DFT results

Crystal	Space group	Case	Method	Remark	Result	observed
CrAs2	Pnn2	at 7.5 GPa	DFT-PBEsol	-	average volume per atom 15.9 Å3/atom	-
BaSrAu2S2H2	P4mm	-	DFT-r2SCAN	-	density 7.277 g/cm³; mean NN distance 2.613 Å; lattice constant a 4.168 Å; cell length c 8.998 Å; mean bond length between the H site and its 8 nearest neighbours 2.755 Å	-
CoAg₂Cu₃Sn₆	P3m1	-	DFT (LDA)	-	DOS near EF (about ±0.4 eV) 0.447 states/eV per atom	-
NaCu3ZrSe2S2	Cmm2	-	DFT (LDA)	-	formation energy per atom -0.75 eV per atom	-
W₂Mo₈AlNi	P-1	-	DFT-r2SCAN	-	lattice constant a 5.130 Å; cell parameter along the b axis 6.310 Å; cell length c 6.803 Å; density 11.08 g/cm³; mean NN distance 2.670 Å	-
BiSbSeTe2	C2	-	DFT-PBEsol	-	computed bandgap 0.00 eV	-
SrTa₂O₆	P4/mmm	-	DFT-PBEsol	-	Hill shear modulus 97.71 GPa; modulus of elasticity (Hill average) 254.1 GPa; second-order elastic constant C11 450.7 GPa; second-order elastic constant C12 62.55 GPa; second-order elastic constant C13 111.2 GPa	-
Sn₇SSe₅Te	R3m	-	PET-OMAD-S (machine-learned potential)	-	K0 54 GPa	-
Mg₂CdZnTe₄	Pmm2	-	PET-OMat-S+D3(BJ) (machine-learned potential)	-	E − E(P-4m2 ordering) -3.230 meV atom⁻¹	-
Ni₂Co₃RuSi₄	C2/m	-	WC	doubtful: it includes the strain energy of another functional's geometry	formation energy per atom -0.48 eV per atom	-
Au₂ZnO₄	Fd-3m	-	DFT-r2SCAN	-	average volume per atom 12.9 Å3/atom	-
As2SSe2	C2/m	at 0.5 GPa	rev-vdW-DF2	-	electron band mass 0.13 m₀	-
HgIn4P4Te	R3m	-	MACE-MPA-0 (machine-learned potential)	-	second-order elastic constant C44 14.63 GPa; Poisson's ratio (Hill) 0.346; aggregate compressional wave velocity VP 4.019 km s⁻¹; speed of sound (shear waves, polycrystal) 1.950 km s⁻¹; Debye temperature (elastic) 214.0 K	-
PdCo₂PtGe₂	P3m1	-	DFT-r2SCAN	-	lattice constant a 4.026 Å; cell length c 5.827 Å; density 11.47 g/cm³; mean NN distance 2.399 Å	-
Ru₃Ni	Pmm2	-	MACE-MPA-0 (machine-learned potential)	-	formation energy per atom 0.09 eV per atom	-
Ag₃AsSe₃	R3c	-	DFT-PBEsol	-	formation energy per atom -0.05 eV per atom	formation enthalpy -102 kJ/mol (at 298 K, by electromotive force measurements)
W2CoPd4Cu	P4/mmm	-	DFT-PBEsol	-	average volume per atom 13.9 Å3/atom	-
C5H5Br2N	Pca21	-	rVV10	-	average volume per atom 13.0 Å3/atom	volume 13.58 Å³/atom (297 K, diffraction)
Mn4Co8ZnIn3	Pm-3m	+1% biaxial strain in the (110) plane	DFT-r2SCAN	doubtful	average volume per atom 13.2 Å3/atom	-
InSiO3	P-31m	on the lattice of InGeO3	DFT-r2SCAN	-	K0 90 GPa	-
Ba₂LuBiO₆	C2/m	-	DFT-HSE06	-	density 8.099 g/cm³; mean NN distance 2.230 Å; lattice constant a 10.43 Å; cell parameter along the b axis 6.020 Å; cell length c 6.047 Å; interaxial angle β in the conventional cell 125.4 degrees	-
ordered Zr₀.₈Ti₀.₂Se	C2/m	-	DFT-r2SCAN	-	density 6.245 g/cm³; mean NN distance 2.639 Å; lattice constant a 11.58 Å; cell parameter along the b axis 5.310 Å; cell length c 7.401 Å; interaxial angle β in the conventional cell 109.3 degrees	-
RuPd₃Co₂Si₃	Amm2	-	DFT-PBEsol	-	DOS near EF (about ±0.2 eV) 0.883 states/eV per atom; spin polarization near the Fermi level -35.34 %; Hill shear modulus 65.96 GPa; modulus of elasticity (Hill average) 179.2 GPa; largest atomic spin magnetic moment 0.539 μB; Poisson's ratio (Hill) 0.359	-
gamma''-NbNi3	I4/mmm	-	RPA@r²SCAN	-	formation energy per atom -0.26 eV per atom	NbNi3 (δ): formation enthalpy -130 kJ/mol, or -0.33 eV/atom